Calculated properties

[HSE06+D3(BJ)] Al2IBr [C2/m], on the lattice of Ga2IBr: calculated E_g^dir = 1.297 eV
[LDA] SrNbNO₂ [No. 46]: calculated E_g^dir = 0.582 eV [measured: SrNbNO2 (perovskite, I4/mcm): band gap 1.8 eV (powder, UV-vis diffuse reflectance spectroscopy)]
[HSE06] Li2CdSnS4 [I-42m], -3% biaxial strain in the (001) plane: calculated E_g^dir = 3.057 eV [measured: unstrained Li2CdSnS4 (orthorhombic, Pmn21): band gap 3.26 eV]
[HSE06] hexagonal dilithium peroxide, -0.5% uniaxial strain along [11-20]: calculated E_g^dir = 4.217 eV [measured: unstrained LiO (P63/mmc): optical gap 3.0 eV (powder, 295 K, UV/Vis diffuse reflectance)]
[HISS] Th₂NSbO [No. 156]: calculated E_g^dir = 0.571 eV
[PBEsol] Li2HgSiS2Se2 [Fmm2]: calculated E_g^dir = 1.526 eV
[WC] CdInAsS [No. 160], -0.75% uniaxial strain along [0001] (remark: doubtful: the gap is so narrow that the bands may be crossed or inverted): calculated E_g^dir = 0.042 eV
[MN12-SX] ordered Mg₀.₅Cd₀.₂₅Zn₀.₂₅Te [No. 25], +3.38% shear strain between [010] and [100]: calculated E_g^dir = 2.317 eV
[HSE06] CdHgZn2Se4 [I-4]: calculated E_g^dir = 1.359 eV
[HSE06] gamma-trisilicon tetranitride, +2.4% uniaxial strain along [001]: calculated E_g^dir = 4.537 eV [measured: unstrained Si3N4 (Fd-3m): band gap 4.85 eV (powder, soft X-ray emission and absorption)]
[evGW0@PBEsol] CdY₄Se₇ [No. 8]: calculated E_g^dir = 2.149 eV
[PBE0] ordered SnS₁.₅Se₀.₅ [No. 2]: calculated E_g^dir = 2.383 eV
[MGGAC] SrZrN₂ [No. 129], on the lattice of SrTiN2: calculated E_g^dir = 1.673 eV
[ωB97X] Sr₃STe₂ [No. 164], on the lattice of Ba3STe2: calculated E_g^dir = 6.984 eV
[evGW0@r2SCAN] open-framework Si (Si24) [Cmcm]: calculated E_g^dir = 1.134 eV [measured: smallest direct gap 1.39 eV (powder, optical absorption edge)]
[HISS+SOC] RbCaSbCl₆ [No. 149]: calculated E_g^dir = 4.475 eV, modulus of rigidity (Hill average) = 4.91 GPa, isotropic Young's modulus in the Voigt–Reuss–Hill (VRH) scheme = 13.10 GPa, elastic stiffness c11 = 26.71 GPa, elastic stiffness c12 = 17.26 GPa, elastic stiffness c13 = 8.81 GPa